Calculated properties

Q: What does SevenNet-0 (machine-learned potential) give for trigonal FeCo4Ni in P3m1 (remark: without LO-TO splitting)?
A: The ω_max(Γ) is 328 1/cm.

Experimentally, unstrained Ag2BiO3 (orthorhombic Pnn2) has a band gap of 1.25 eV (ceramic, spectroscopic ellipsometry).
Task: estimate the r²SCAN result for monoclinic Ag2BiO3 in Pc (+1.12% shear deformation between [100] and [010]).
Answer: calculated band gap 0.98 eV

Q: What does AM05 give for rhombohedral MgIn2TiS6 in R3 (remark: doubtful: it includes the strain energy of another functional's geometry)?
A: The formation energy from the elements is -0.88 eV per atom.

Q: What does PET-OMat-S (machine-learned potential) give for monoclinic PdNi3Ge2Si2 in Pm?
A: The Voigt–Reuss–Hill shear modulus is 52.90 GPa, the polycrystalline Young's modulus (Hill) is 141.2 GPa, the ν_VRH is 0.334, the polycrystalline longitudinal sound velocity is 5.368 km s⁻¹, the aggregate shear-wave velocity V_S is 2.679 km s⁻¹ and the elastic-constant Debye temperature T_D is 374.6 K.

Task: estimate the PBE+D3(BJ) result for hexagonal InGaSe2 in P-6m2 (lattice parameters set to InGaS2 values).
Answer: nearest-neighbor distance averaged over all atoms 2.509 Å and ⟨d_NN⟩ (Se site, 3-fold coordination) 2.520 Å

Q: What does r²SCAN+rVV10 give for tetragonal bismuth antimonide (BiSb) in P4/mmm?
A: The mean density of states in a window of roughly ±0.2 eV centred on E_F is 0.508 states/eV per atom and the average Fermi velocity is 14.46 10⁵ m/s.

Q: What does GFN1-xTB (tight binding) give for monoclinic Sn3PbGe4Si4 in Cm ([010] axis strained uniaxially by -0.5%)?
A: The V/N is 26.5 A^3/atom.

Task: estimate the rSCAN result for zinc-blende SiGe in F-43m.
Answer: ΔE (vs. R-3m phase) 8.14 meV per atom

Task: estimate the r²SCAN result for Zr2Nb3C2N3 in R3m (+2% biaxial strain in the (11-20) plane, other dimensions held).
Answer: mean density of states in a window of roughly ±0.2 eV centred on E_F 0.347 states/eV per atom, E(ε) − E(0) 17.98 meV per atom and half-trace of the in-plane stress tensor (compression negative) 12.15 GPa

In experiments on Sn3N4 (γ, spinel, Fd-3m), the band gap is 1.6 eV (direct, approximate).
Task: estimate the mBJ result for β-tin nitride in P6_3/m.
Answer: calculated band gap 1.29 eV

Q: What does GFN1-xTB (tight binding) give for trigonal Ge7Sn in P3m1?
A: The V/N is 25.2 A^3/atom.

Task: estimate the GGA-PBEsol result for GdGaO3 in R3c.
Answer: formation energy from the elements -2.76 eV per atom